## ordered InAs₀.₂₅P₀.₂₅Sb₀.₅ [I4̄, tetragonal], +1% axial strain in the [001] direction
DFT (PBEsol) results
cell volume per atom: 30.5 A^3/atom

## ordered Cd₀.₂Zn₀.₈S₀.₂Se₀.₈ [R3m, rhombohedral]
MACE-MPA-0 (machine-learned potential) results
lowest optical phonon frequency at Γ (imaginary shown as negative): 29.31 cm-1

## Ba2MgRh [R3m]
hybrid DFT (HSE06) results
calculated Eg: 0.00 eV

## ordered Cd₀.₁₂₅Hg₀.₅Zn₀.₃₇₅S [R3m, rhombohedral]
PET-OMat-S (machine-learned potential) results
shear modulus (VRH average): 20.71 GPa
VRH-averaged elastic modulus E: 55.20 GPa
elastic constant C11: 83.34 GPa
elastic constant C12: 37.55 GPa
elastic constant C13: 37.90 GPa
elastic constant C33: 104.1 GPa

## CuSrLiClF₅ [P1, triclinic]
TM results
remark: doubtful: it includes the strain energy of another functional's geometry
heat of formation: -2.49 eV per atom

## SrGeN₂ [I4̄2d, tetragonal]
DFT (PBEsol) results
lowest optical phonon frequency at Γ (imaginary shown as negative): 127.9 cm-1
mean electronic dielectric constant ε∞: 5.813
mean long-wavelength refractive index: 2.411
birefringence (ne − no): -0.119

## dilithium peroxide [P6̄2m, hexagonal], +2% axial strain in the [11̄00] direction
DFT (PBEsol) results
remark: without LO-TO splitting
highest-frequency Γ mode without LO–TO splitting: 893 cm-1
experimental value: unstrained LiO (P63/mmc): highest zone-centre phonon 790 cm⁻¹ (powder, Raman)

## CsKCa2Sb2 [P4mm]
DFT (PBEsol) results
B0: 19 GPa

## RhKSe₂ [R3m, rhombohedral], +1.5% isotropic strain within the (0001) plane
HSE12 results
remark: without LO-TO splitting
highest-frequency Γ mode without LO–TO splitting: 253 cm-1

## Zn₂RuCa [P4/mmm, tetragonal]
SOGGA11 results
elastic constant C13: 47.89 GPa
elastic constant C33: 101.0 GPa
elastic constant C44: 47.57 GPa
Poisson's ratio (Voigt–Reuss–Hill average): 0.274

## ordered GaAs₀.₄Sb₀.₆ [Imm2, orthorhombic]
DFT (PBEsol) results
lowest optical phonon frequency at Γ (imaginary shown as negative): 47.84 cm-1

## Au₃AgTa₆ [Amm2, orthorhombic]
DFT (r2SCAN) results
density of electronic states g(E) within roughly 0.4 eV on either side of the Fermi level: 0.556 states/eV per atom
highest zone-center phonon frequency of the computed cell: 182.9 cm-1
alloy formation enthalpy from the I4/mmm parent compounds Ta₃Au₂ and Ta₃Ag₂: -6.281 meV per atom